{"compound": "OsTa3Se2", "space_group": "P4mm, tetragonal", "method": "r2SCAN+rVV10", "atomic volume [Å³/atom]": 18.5}
{"compound": "LuMnO3 (lutetium manganite)", "space_group": "Pnma, orthorhombic", "method": "r2SCAN+U", "mass per unit volume [g/cm^3]": 8.38}
{"compound": "ZrMn2FeIr4", "space_group": "I4/mmm, tetragonal", "method": "r2SCAN meta-GGA", "ΔE_f [eV/atom]": -0.47}
{"compound": "Hg2IBr", "space_group": "I4mm", "method": "r2SCAN+D4", "mass per unit volume [g/cm^3]": 7.51, "energy above the convex hull of competing phases [meV atom⁻¹]": 4}
{"compound": "LiSr3NbO6", "space_group": "R-3c, rhombohedral", "method": "r2SCAN meta-GGA", "calculated bandgap energy [eV]": 3.86}
{"compound": "MgSe (magnesium selenide)", "space_group": "P42/mnm, tetragonal", "method": "r2SCAN+rVV10", "atomic volume [Å³/atom]": 27.1}
{"compound": "SrNi2P2", "space_group": "I4/mmm, tetragonal", "method": "r2SCAN+rVV10", "magnetic moment [μB per atom]": 0.00}
{"compound": "Pt2Si", "space_group": "I4/mmm", "system": "no spin", "method": "r2SCAN meta-GGA", "calculated bandgap energy [eV]": 0.00}
{"compound": "ThAu2Si2", "space_group": "I4/mmm, tetragonal", "method": "DFT (PBE)", "mass per unit volume [g/cm^3]": 11.68, "energy above the convex hull of competing phases [meV atom⁻¹]": -23, "cohesive energy per atom [eV/atom]": 4.86, "D(E_F) [per eV per atom]": 0.33}
{"compound": "FePd3", "space_group": "P63/mmc", "system": "transition: Curie", "method": "PBE linear response", "Curie-Weiss temperature from linear response [K]": 623, "width of the magnon spectrum calculated by linear response [meV]": 138}
{"compound": "SrLaCuO4", "space_group": "I4mm, tetragonal", "method": "DFT (PBE)", "magnetic moment [μB per atom]": 0.00}
{"compound": "Ce3Ni2B2N3", "space_group": "I4/mmm", "system": "no spin", "method": "r2SCAN meta-GGA", "atomic volume [Å³/atom]": 12.8, "experiment": "Ce3Ni2B2N3 (I4/mmm): volume 13.01 Å³/atom (diffraction)"}
{"compound": "NaYF4 (sodium yttrium tetrafluoride)", "space_group": "P3, trigonal", "method": "PET-MAD corrected by r2SCAN", "gravimetric heat of fusion L_f [kJ/kg]": 304}
{"compound": "orthorhombic La2CoO4", "method": "r2SCAN+U", "largest atom-resolved magnetic moment [μ_B]": 2.48, "magnetization [T]": 0.00, "energetic preference for ferromagnetism over the lowest-lying alternative ordering [meV per magnetic atom]": -80, "experiment": "ordered moment 2.9 μB (for Co)"}
{"compound": "Pd2IBr3", "space_group": "C2", "method": "HSE06+D3", "magnetic moment [μB per atom]": 0.00}
{"compound": "Fe8Co7Cu", "space_group": "Pm-3m, cubic", "method": "r2SCAN meta-GGA", "calculated bandgap energy [eV]": 0.00}
{"compound": "Zr4Ni4Si7", "space_group": "I4/mmm", "method": "r2SCAN meta-GGA", "magnetic moment [μB per atom]": 0.00}
{"compound": "Si2Te3", "space_group": "C2/m", "method": "r2SCAN+rVV10", "calculated bandgap energy [eV]": 1.52, "experiment": "Si2Te3 (hexagonal, P-31c): band gap 1.89 eV"}
{"compound": "BaMn2F6", "space_group": "C2/m, monoclinic", "method": "HSE06 hybrid DFT", "band gap narrowing due to parallel spin alignment (HSE06) [eV]": 0.26, "HSE06 electronic gap with all magnetic moments aligned parallel [eV]": 4.56}
{"compound": "spinel ZnCr2Se4", "method": "r2SCAN meta-GGA", "mass per unit volume [g/cm^3]": 5.51, "energy above the convex hull of competing phases [meV atom⁻¹]": -30, "cohesive energy per atom [eV/atom]": 3.52, "experiment": "density 5.55 g/cm³ (spinel, X-ray)"}
{"compound": "CaRhTeO6", "space_group": "P312, trigonal", "method": "r2SCAN meta-GGA", "calculated bandgap energy [eV]": 0.22}
{"compound": "MgBeB", "space_group": "F-43m, cubic", "method": "DFT (PBE)", "mass per unit volume [g/cm^3]": 2.05, "energy above the convex hull of competing phases [meV atom⁻¹]": 483, "cohesive energy per atom [eV/atom]": 3.41, "D(E_F) [per eV per atom]": 0.41}
{"compound": "ZnZrF6 (zinc fluorozirconate)", "space_group": "R-3, rhombohedral", "method": "r2SCAN+U", "calculated bandgap energy [eV]": 6.63}
{"compound": "Li2GeAs2", "space_group": "Ibam, orthorhombic", "method": "HSE06 hybrid DFT", "calculated bandgap energy [eV]": 0.31}
{"compound": "KSrTaO4", "space_group": "Cmcm, orthorhombic", "method": "HSE06 hybrid DFT", "ΔE_f [eV/atom]": -2.80}
{"compound": "CaBe2(BO3)2", "space_group": "P-1, triclinic", "method": "derived from r2SCAN and from AFQMC on cohesion (with the RPA's size correction)", "E_coh/V (AFQMC) [eV/Å³]": 0.672}
{"compound": "Sc4CoC2O", "space_group": "Pmma, orthorhombic", "method": "r2SCAN meta-GGA", "mass per unit volume [g/cm^3]": 4.13, "cohesive energy per atom [eV/atom]": 6.06, "D(E_F) [per eV per atom]": 0.23}
{"compound": "half-Heusler lithium zinc arsenide", "space_group": "F-43m, cubic", "method": "HSE06 hybrid DFT", "calculated bandgap energy [eV]": 1.60, "experiment": "band gap 1.51 eV"}
{"compound": "SmNi3Ge2", "space_group": "P6/mmm, hexagonal", "method": "DFT (PBE)", "mass per unit volume [g/cm^3]": 8.43, "energy above the convex hull of competing phases [meV atom⁻¹]": 87, "D(E_F) [per eV per atom]": 1.01}
{"compound": "PaIr2", "space_group": "Fd-3m, cubic", "method": "r2SCAN meta-GGA", "mass per unit volume [g/cm^3]": 19.10, "energy above the convex hull of competing phases [meV atom⁻¹]": 85, "cohesive energy per atom [eV/atom]": 7.71, "D(E_F) [per eV per atom]": 0.72}
{"compound": "Tl2SnCl6 (thallium hexachlorostannate)", "space_group": "Fm-3m, cubic", "method": "r2SCAN+rVV10", "ΔE_f [eV/atom]": -1.31}
{"compound": "FeOF", "space_group": "Pmn21", "method": "DFT (PBEsol)", "atomic volume [Å³/atom]": 10.6}